When monoclinic Mn₂PtS₆ in C2/m, No. 12 is calculated with r²SCAN+rVV10, the V/N is 19.1 Å³ per atom.

We ran r²SCAN on trigonal Ti₃TaAl₂N₂ in P3m1, No. 156 and found that its V/N is 13.2 Å³ per atom.

When cubic WMnRuGa in F4̄3m, No. 216 is calculated with r²SCAN, the V/N is 13.4 Å³ per atom.

When trigonal Cu₁₀ZnAl₆ in P3̄1m, No. 162 is calculated with r²SCAN, the V/N is 13.0 Å³ per atom.

When tetragonal ScZrTa₂C₄ in I4/mmm, No. 139 is calculated with r²SCAN, the V/N is 11.8 Å³ per atom.

We ran r²SCAN on cubic Y₃Co₈ in Im3̄m, No. 229 and found that its V/N is 15.3 Å³ per atom.

When orthorhombic La₃O₂N in Pnma, No. 62 is calculated with r²SCAN, the V/N is 17.5 Å³ per atom.

We ran r²SCAN on LiSH in Ama2 and found that its V/N is 15.7 Å³ per atom. Experiment gives it a volume of 15.90 Å³/atom (diffraction).

When tetragonal MgNi₂Al₂ in P4/mbm, No. 127 is calculated with r²SCAN, the V/N is 13.5 Å³ per atom.

We ran r²SCAN on orthorhombic YAuAl₃ in Pnma, No. 62 and found that its V/N is 19.3 Å³ per atom.

We ran r²SCAN on rhombohedral Sc₄RhInGa₂ in R3̄m, No. 166 and found that its V/N is 19.1 Å³ per atom.

When orthorhombic V₂FePd₅ in Pbam, No. 55 is calculated with r²SCAN, the V/N is 14.3 Å³ per atom.

When tetragonal ZrPd₇Sn₂ in I4/mmm, No. 139 is calculated with r²SCAN, the V/N is 17.9 Å³ per atom.

We ran r²SCAN on orthorhombic CsCdAlF₆ in Imma, No. 74 and found that its V/N is 15.8 Å³ per atom.

We ran r²SCAN+U on tetragonal CeZrMoO₆ in P4₂nm, No. 102 and found that its V/N is 13.3 Å³ per atom.

We ran r²SCAN on monoclinic Na₃MgPu₂S₆ in C2/m, No. 12 and found that its V/N is 22.3 Å³ per atom.

We ran r²SCAN on ErCo3Ga2 in P6/mmm and found that its V/N is 14.6 Å³ per atom.

When monoclinic AgSbSe₃ in C2/m, No. 12 is calculated with r²SCAN+rVV10, the V/N is 26.7 Å³ per atom.

When orthorhombic NiCu₅Zn₆ in Immm, No. 71 is calculated with r²SCAN, the V/N is 12.3 Å³ per atom.

When hexagonal ScCrC₂ in P6₃/mmc, No. 194 is calculated with r²SCAN, the V/N is 10.4 Å³ per atom.

When monoclinic Pb₃Po₂At₂ in C2/m, No. 12 is calculated with r²SCAN+rVV10, the V/N is 40.4 Å³ per atom.

When monoclinic CaEu₂Cu₂O₆ in C2/c, No. 15 is calculated with r²SCAN+U, the V/N is 12.5 Å³ per atom. Measurements on it find a volume of 12.38 Å³/atom (diffraction).

When monoclinic Ba₂AgGe in P2₁/m, No. 11 is calculated with r²SCAN, the V/N is 35.1 Å³ per atom.

When triclinic C₁₃H₁₀Cl₂O₃ in P1̄, No. 2 is calculated with r²SCAN+rVV10, the V/N is 10.5 Å³ per atom.